DFT results

Crystal  Symmetry  Case  experimental value  Theory  Remark  Bulk modulus [GPa]
cubic perovskite lead metastannate  Pm-3m, #221  -  -  DFT (PBE)  -  146
Ti-Cu-Al compound Ti3Cu2Al2  I4mm, #107  -  -  MACE-MPA-0 (machine-learned potential)  -  130
Na2TaNbO6  R3  -  -  MACE-MPA-0 (machine-learned potential)  -  111
Cd2Mg3Se2Te3  Cm  -  -  SevenNet-l3i5 (machine-learned potential)  -  35
hafnium niobium carbide HfNbC2  P4/mmm, #123  -  -  DFT (PBEsol)  -  288
Ni3Ag2CuSn2  Pmm2  -  -  MACE-MPA-0 (machine-learned potential)  doubtful: it relaxed to a cell whose proportions differ from the given one's by over 8%  104
Al4P2AsSb  Cm  on the lattice of Ga4P2AsSb  -  DFT (PBEsol)  -  77
scandium lanthanum aluminum oxide Sc2LaAlO6  R3, #146  -  -  SevenNet-0 (machine-learned potential)  -  156
Al2AsSb  P-4m2, #115  -  -  DFT (PBEsol)  -  62
Mg5STe4  R3m, #160  -  -  SevenNet-l3i5 (machine-learned potential)  -  33
Zr-Mn-Bi compound Zr3Mn3Bi2  R32, #155  -  -  SevenNet-0 (machine-learned potential)  -  86
zirconium tungsten carbide ZrWC2  P4/mmm, #123  -  -  DFT-LDA  -  323
GaAlPSb  P3m1, #156  -  -  DFT-LDA  -  70
ZrWSe3Te  P3m1, #156  -  -  PBE+D3(BJ)  -  43
NaLiSc2S4  P4/mmm  -  -  PET-OMAD-S (machine-learned potential)  -  76
diamond cubic lead  -  -  Pb (Fm-3m): bulk modulus = 42 GPa (298 K)  DFT (PBEsol)  -  31
WC-type niobium nitride  P-6m2, #187  -  NbN (hexagonal epsilon, P63/mmc): bulk modulus = 373 GPa (ceramic, 300 K, ultrasonic measurements)  PET-OMAD-S (machine-learned potential)  -  295
cubic dicalcium stannide  Fm-3m, #225  -  -  DFT (PBEsol)  -  33
Si7C3Ge4  R3m, #160  -  -  PET-OMat-S (machine-learned potential)  -  95
CsNaF2  P4/mmm  -  -  PBE+D3  -  31
Pb3SSeTe  Cm, #8  -  -  PET-OMAD-S (machine-learned potential)  -  39
strontium magnesium nitride Sr3Mg3N4  P2/m, #10  -  -  PET-OMat-S (machine-learned potential)  -  66
YAgMg  P-62m  on the lattice of YAgGe  -  r2SCAN meta-GGA  -  90
lead tin oxide Pb3SnO  Pm-3m, #221  -  -  optB88-vdW  -  53